Sr3Al2O5Cl2 (P212121): theory against experiment

Volume
- calculated, r2SCAN meta-GGA: 17.42 Å³/atom
- experiment: 17.43 Å³/atom (diffraction)